DFT results

When a neutral V_O center in lithium oxide chloride (Li3OCl) (space group Pm-3m) (40-atom supercell, referenced to the pure elements) is calculated with DFT-r2SCAN, the formation energy is 7.46 eV.
When the (110) surface of In2NP (space group Pmc21) (6.6 Å film) is calculated with SevenNet-l3i5 (machine-learned potential), the surface energy is 0.57 J/m².
When a 2D form of ordered GaTe0.5Se0.5 (space group P3m1) (2-layer stack) is calculated with HSE06@PBE, the electron affinity is 3.66 eV.
When molybdic anhydride (MoO3) (space group P4/nmm) is calculated with DFT-PBE (remark: doubtful), the volume is 14.9 Å³ per atom. In the lab, MoO3 (Pnma) shows a volume of 12.69 Å³/atom (diffraction).
When Ga substituting for Ge in a sheet of GeSb2Te4 (1 in 4) is calculated with DFT-HSE06 (remark: doubtful), the net spin moment of the cell is 0.498 μB and the largest spin moment on one atom is 0.082 μB.
When ordered W0.5Mo0.5GeSi (space group P1) is calculated with DFT-PBE, the volume is 14.5 Å³ per atom.
When a Se_Te center in ordered Sn0.5Ge0.5S0.5Te0.5 (space group R3m) (1 out of 7) is calculated with PW91 (remark: doubtful: it includes the strain energy of another functional's geometry), the substitution energy is -0.31 eV.
We ran PBE+SOC on the (001) surface of Ru (space group Fm-3m) (3.7 Å film) (remark: doubtful) and found that its density of states within about 0.2 eV of the Fermi level is 1.758 states/eV per atom.
When a Fe_Co center in CaF2-type cobalt disilicide (1 out of 8) is calculated with rev-vdW-DF2, the density of states within about 0.4 eV of the Fermi level is 0.406 states/eV per atom.
When CdHgMg6O12Zn4 (space group P1) is calculated with DFT-PBEsol, the volume is 12.6 Å³ per atom.
When C substituting for N (site 4 of 8) in Ge2SiN4 (space group Pm) (1 in 16) is calculated with DFT-PBEsol, the substitution energy is 3.48 eV.
We ran DFT-PBEsol on wurtzite aluminium nitride (space group P63mc) and found that its lattice constant a is 3.121 Å, its lattice constant c is 4.996 Å, its density is 3.231 g/cm³, its mean distance to the nearest neighbour is 1.896 Å and its shortest distance between two atoms is 1.896 Å. When it is measured, a = 3.112, c = 4.982 Å (300 K) and the density is 3.3 g/cm³ (wurtzite, 298 K).